[r²SCAN+rVV10] AgScCr₂O₈·2H₂O [P-1]: computed bandgap energy = 1.6 eV
[DFT (r2SCAN)] Ba3Al4Ge4 [Immm]: computed bandgap energy = 0.0 eV
[DD-r²SCANH with spin-orbit coupling] defect chalcopyrite zinc gallium selenide: computed bandgap energy = 2.8 eV [experiment: band gap 2.2 eV (defect chalcopyrite, 298 K, approximate)]
[DFT (r2SCAN)] AuCs₂ [I4/mcm]: computed bandgap energy = 0.0 eV
[hybrid DFT (HSE06)] cesium hexafluorozirconate (Cs₂ZrF₆) [P-3m1]: computed bandgap energy = 9.2 eV
[hybrid DFT (HSE06)] SrLi₂O₂ [P-3m1]: computed bandgap energy = 5.8 eV
[HSE06+D3] InNaS₂ [R-3m]: computed bandgap energy = 2.9 eV [experiment: band gap 2.3 eV]
[DFT (r2SCAN)] Cd₂CaSb₂ [P-3m1]: computed bandgap energy = 0.5 eV
[hybrid DFT (HSE06)] hexagonal YPO4 [P6222]: computed bandgap energy = 7.3 eV [experiment: YPO4 (I41/amd): optical gap 8.55 eV (powder, 7 K, exciton peak in VUV luminescence excitation spectrum)]
[hybrid DFT (HSE06)] KNaV2O6 [C2/c]: computed bandgap energy = 4.9 eV
[DD-RSH-CAM with spin-orbit coupling] SrSiP₂ [I-42d]: computed bandgap energy = 1.9 eV
[r²SCAN+rVV10] Sn₅Sr₁₉Te₂₄ [Pm]: computed bandgap energy = 1.3 eV
[HSE06 with spin-orbit coupling] BiLiS₂ [I4₁/amd]: computed bandgap energy = 0.1 eV
[r²SCAN+rVV10] CsHf2Se3F3 [P-3]: computed bandgap energy = 0.9 eV
[DFT (r2SCAN)] RhMg₂Sb [Fm-3m]: computed bandgap energy = 0.0 eV
[hybrid DFT (HSE06)] Pb₂LiNaTe₃ [R3m]: computed bandgap energy = 1.9 eV